| crystal | space group | case | theory | remark | result | experimental value |
|---|---|---|---|---|---|---|
| Nb$_{3}$InN$_{4}$ | Pm$\bar{3}$m, cubic | - | PBEsol | - | average DOS within approximately ±0.4 eV of the Fermi level 0.561 states/eV per atom; isotropic shear modulus μ (Hill approximation) 40.51 GPa; VRH Young's modulus 115.9 GPa; max. Γ phonon freq. (computed cell) 512.0 cm-1 | - |
| diamond-cubic germanium | - | (0 0 1) slab, 10.1 Å thick hydrogen-passivated film | PBE | - | conduction band minimum below the vacuum level 3.80 eV | - |
| gallium monoarsenide | - | (110) thin film, ca. 10 Å thick, outermost arsenic exchanged for antimony | HSE06@PBE | - | theoretical E$_{gap}$ 0.92 eV | - |
| CdZnS2 | P3m1 | - | PBEsol | - | cell length a 3.938 Å; lattice parameter c 6.531 Å | - |
| body-centered cubic molybdenum | - | - | r2SCAN | - | average DOS within approximately ±0.2 eV of the Fermi level 0.577 states/eV per atom; average Fermi velocity 8.184 10⁵ m/s | - |
| CdZnO$_{2}$ | R3m, rhombohedral | (11$\bar{2}$0) slab, 6.6 Å thick | LDA | - | mean nearest-neighbour distance 1.932 Å; slab thickness d between the centres of the outermost atoms 5.401 Å; minimum interatomic distance 1.833 Å | - |
| rutile vanadium(IV) oxide | - | (0 0 1) slab, 7.0 Å thick | WC | - | WF 4.53 eV | VO2 (P21/c): work function = 4.81 eV |
| chalcopyrite zinc germanium diarsenide | - | (1 1 0) slab, 6.1 Å thick | PBE | - | conduction band minimum below the vacuum level 4.84 eV | ZnGeAs2 (chalcopyrite, I-42d): electron affinity = 4.2 eV |
| FeCo$_{2}$Se$_{4}$ | C2/m, monoclinic | (0 0 1) slab, 10.7 Å thick | PBE | - | surface energy σ 0.93 J/m² | - |
| TiSnO$_{4}$ | I$\bar{4}$m2, tetragonal | (1 0 0) slab, 3.8 Å thick | HSE03 | - | theoretical minimum direct band gap 4.598 eV | - |
| indium gallium zinc oxide | R3m, rhombohedral | (11$\bar{2}$0) slab, 8.3 Å thick | PBE+D3(BJ) | - | E$_{vac}$ − E$_{VBM}$ 6.04 eV | - |
| PdPtSn8 | C222 | - | PET-OMAD-S (machine-learned potential) | - | bulk modulus K 65 GPa | - |
| ZrW$_{6}$ | Fmmm, orthorhombic | - | r2SCAN | - | average DOS within approximately ±0.4 eV of the Fermi level 0.526 states/eV per atom | - |
| lanthanum zirconium oxide | Fd$\bar{3}$m, cubic | - | PBEsol | - | volume per atom 14.1 Å^3/atom | volume = 14.35 Å³/atom (diffraction) |
| GdCuAs$_{2}$ | P4/nmm, tetragonal | (1 0 0) slab, 7.9 Å thick | r2SCAN | - | highest spin moment of any atom 7.032 μ_B | - |
| wurtzite aluminium arsenide | P6$_{3}$mc, hexagonal | (10$\bar{1}$0) slab, 3.5 Å thick | HSE06@PBE | - | E$_{vac}$ − E$_{VBM}$ 6.12 eV | AlAs (F-43m): ionisation energy = 6 eV |
| Mg3Hf3Tl2 | Amm2 | - | PBE | - | average DOS within approximately ±0.4 eV of the Fermi level 0.621 states/eV per atom | - |
| Al$_{2}$NP | P3m1, trigonal | silicon substitutional on phosphorus, with 11.1% silicon | PBE+D3(BJ) | doubtful | M$_{tot}$ per cell 0.260 μ_B; highest spin moment of any atom 0.069 μ_B | - |
| r-boron nitride | R3m, rhombohedral | - | rVV10 | - | theoretical E$_{gap}$ 4.07 eV | optical gap = 5.95 eV (3-layer polytype, 8 K, micro-photoluminescence) |
| SnPS3 | R-3 | sheet, 1 layer | r²SCAN+rVV10 | - | theoretical E$_{gap}$ 1.91 eV | - |
| NaZnP | P4/nmm | (100) surface, 8.0 Å film | PBE+D3(BJ) | - | theoretical minimum direct band gap 0.707 eV | - |
| FePtNi$_{2}$ | Pmmm, orthorhombic | (1 1 0) slab, 8.4 Å thick | EAM (force field) | - | surface energy σ 2.19 J/m² | - |
| Al3BN4 | P-43m | - | r2SCAN | - | heat of formation -1.31 eV per atom | - |
| Cu3Au-type TiZn$_{3}$ | - | (1 1 1) slab, 8.9 Å thick | PBEsol | - | surface energy σ 1.62 J/m² | - |